DFT results

orthorhombic BFeNi (space group Ima2, orthorhombic), at 8 GPa | LDA | magnetization M: 0.56 μB per atom
bcc Fe | r2SCAN | magnetization M: 2.64 μB per atom; vs observed: saturation moment per atom 2.219 μB (0 K)
tetragonal FeMnNi6 (space group P4/mmm, tetragonal), (110) in-plane biaxial strain of -2.4% | PBE | magnetization M: 1.25 μB per atom
cubic Mn5Ni3O12 (space group Im-3, cubic) | PBE+U | magnetization M: 0.05 μB per atom
Fe3Ni3AlSb (space group Amm2), +1.5% biaxial strain in the (001) plane | AM05 | magnetization M: 0.83 μB per atom
rhombohedral CoFe (space group R-3m, rhombohedral), lattice fixed to that of FePd | PW91 | magnetization M: 2.24 μB per atom; vs observed: unstrained CoFe (Pm-3m): saturation moment per atom 2.5 μB (0 K)
hexagonal AgMnO2 (space group P63/mmc, hexagonal), lattice fixed to that of AgNiO2 | vdW-DF | magnetization M: 0.53 μB per atom
trigonal Co2CuTi (space group P3m1, trigonal) | r2SCAN | magnetization M: 0.87 μB per atom
rhombohedral CrN4Zr3 (space group R-3m, rhombohedral), lattice fixed to that of CrNb3N4 | PBE (remark: doubtful) | magnetization M: 0.24 μB per atom
tetragonal Au2Ti (space group I4/mmm, tetragonal), (001) in-plane biaxial strain of -0.8% | r2SCAN | magnetization M: 0.19 μB per atom
orthorhombic ordered CrHf0.5Zr0.5N2 (space group Cmmm, orthorhombic), (001) in-plane biaxial strain of -4.5% | WC | magnetization M: 0.67 μB per atom
monoclinic Cd2CrMnPt2 (space group Pm, monoclinic) | PBE | magnetization M: 0.00 μB per atom
VMoSe3S (space group P3m1), at 3 GPa | LDA | magnetization M: 0.00 μB per atom
monoclinic Al5CoCu3 (space group P2/m, monoclinic), at 2 GPa | PBEsol | magnetization M: 0.05 μB per atom
MgMn2Se3 (space group Cmcm), +3% biaxial strain in the (001) plane | mBJ | magnetization M: 0.00 μB per atom
fcc Co, (110) in-plane biaxial strain of -0.5% | PBE | magnetization M: 1.62 μB per atom; vs observed: unstrained Co (Fm-3m): net moment 1.75 μB/atom (extrapolated to 0 K, by extrapolation from cubic alloys)
trigonal F6NaPdV (space group P31c, trigonal) | PBE+U | magnetization M: 0.00 μB per atom
orthorhombic FeNiPt2 (space group Cmmm, orthorhombic), (001) in-plane biaxial strain of -1% | PBE | magnetization M: 0.00 μB per atom
LaAgV2O6 (space group P4/mmm), at 2 GPa | PBEsol | magnetization M: 0.14 μB per atom
trigonal ordered ReSe1.5Te0.5 (space group P3m1, trigonal) | PBE+D3(BJ) | magnetization M: 0.06 μB per atom
orthorhombic FeMnNiPt (space group Pmmm, orthorhombic), +2.4% (010) biaxial strain, out-of-plane dimension fixed | WC | magnetization M: 1.82 μB per atom
tetragonal CoMnNi6 (space group P4/mmm, tetragonal) | r2SCAN | magnetization M: 1.21 μB per atom
monoclinic Cr3N8Nb2Ti3 (space group Pm, monoclinic) | PBE | magnetization M: 0.39 μB per atom
tetragonal KO6TaTi2 (space group P4mm, tetragonal), lattice fixed to that of KSc2TaO6 | RPBE | magnetization M: 0.16 μB per atom